| Crystal | Space group | Case | experiment | Functional | Remark | Result |
|---|---|---|---|---|---|---|
| ordered Mg0.5Zn0.5O | R3m, no. 160 | under 12 GPa | Mg0.5Zn0.5O (alloy): band gap 4.5 eV (film) | HSE06@PBE | - | calculated band gap 3.63 eV |
| ZrGe2SiO8 | Pmmm | - | - | PBE0@PBE | - | calculated direct band gap 3.850 eV |
| N3NbTaV | P-6, no. 174 | - | - | PBE | - | formation enthalpy -1.05 eV/atom |
| CdI2 | - | sheet, +1.5% biaxial strain in its plane | - | SevenNet-0 (machine-learned potential) | without LO-TO splitting | highest phonon wavenumber at q = 0 (without LO–TO splitting) 113 cm⁻¹ |
| Cu2HIO | Pnma, no. 62 | - | - | PBE+D3(BJ) | doubtful | hole effective mass mh* harmonically averaged over directions 1.180 m_0 |
| BaN8Si6 | Imm2, no. 44 | - | - | HSE06@PBE | - | calculated band gap 4.59 eV |
| HfSSe | P3m1, no. 156 | - | - | PBE+D3(BJ) | without LO-TO splitting | highest phonon wavenumber at q = 0 (without LO–TO splitting) 304 cm⁻¹ |
| CuCoAl2 | Fm-3m | - | - | LDA | - | electronic density of states near the Fermi level (within about 0.2 eV) 0.507 states/eV per atom; mean Fermi velocity ⟨vF⟩ 5.657 10⁵ m/s |
| cotunnite HfO2 | - | -2.25% (100) biaxial strain | unstrained HfO2 (P21/c): volume 11.53 Å³/atom (diffraction) | PET-MAD-S 1.6 (machine-learned potential) | - | volume 9.6 A^3/atom |
| TiWO5 | Amm2 | -1.6% uniaxial strain along [010] | - | LDA | - | lattice constant a 3.745 angstrom; cell length b 3.720 angstrom; unit cell dimension c 12.67 angstrom; crystal density 5.865 g/cc; mean nearest-neighbour distance 1.867 angstrom; d_min(W–first shell) 1.803 angstrom |
| cubic perovskite KMgF3 | Pm-3m | +0.5% biaxial strain in the (110) plane | unstrained KMgF3 (Pm-3m): volume 12.67 Å³/atom (diffraction) | RPBE | - | volume 14.2 A^3/atom |
| C2NiY | Amm2, no. 38 | - | - | RPBE | - | electronic density of states near the Fermi level (within about 0.2 eV) 0.313 states/eV per atom; mean Fermi velocity ⟨vF⟩ 3.557 10⁵ m/s |
| OSTi2 | Imm2, no. 44 | under uniaxial strain of +2% in the [100] direction | - | MACE-MPA-0 (machine-learned potential) | - | volume 13.7 A^3/atom |
| MgZnSe2 | R-3m | - | - | vdW-DF-cx | - | incompressibility 72 GPa |
| GeSi2O6 | C2 | +3% biaxial strain in the (001) plane | - | PBEsol | - | distance from oxygen to the furthest atom in its first coordination sphere 1.743 angstrom; strain along the (001) plane normal -1.005 % |
| Bi2Ge2Te5 | Cm, no. 8 | - | Bi2Ge2Te5 (P-3m1): formation enthalpy -210 kJ/mol, or -0.2418 eV/atom (powder, 298 K, EMF of concentration cells) | PBEsol | - | formation enthalpy -0.10 eV/atom |
| BrCu4N | P-43m, no. 215 | - | - | SevenNet-l3i5 (machine-learned potential) | without LO-TO splitting | highest phonon wavenumber at q = 0 (without LO–TO splitting) 450 cm⁻¹ |
| AlInN2 | Cm | - | - | r2SCAN | - | static k value 10.2 |
| ordered In0.5Ga0.5Se | - | isolated sheet | - | revTPSS | doubtful | VBM depth below vacuum 5.93 eV |
| LiPbTiH6 | I-4m2 | - | - | PBE | - | net magnetization 0.07 Bohr magnetons per atom |
| BAl3N4 | Pm | - | - | PBEsol | - | formation enthalpy -1.45 eV/atom |
| CaCu3Zn2 | Cmmm, no. 65 | under uniaxial strain of -3% in the [100] direction | - | SevenNet-0 (machine-learned potential) | - | strain energy 2.472 meV atom⁻¹; uniaxial stress (tension positive) -1.748 GPa |
| GdO8V2Y | I-4m2, no. 119 | - | - | PBE | - | max. atomic spin moment ms 6.824 μ_B |
| calcite-type BGaO3 | - | +2.4% (0001) biaxial strain | - | LDA | - | calculated direct band gap 3.703 eV |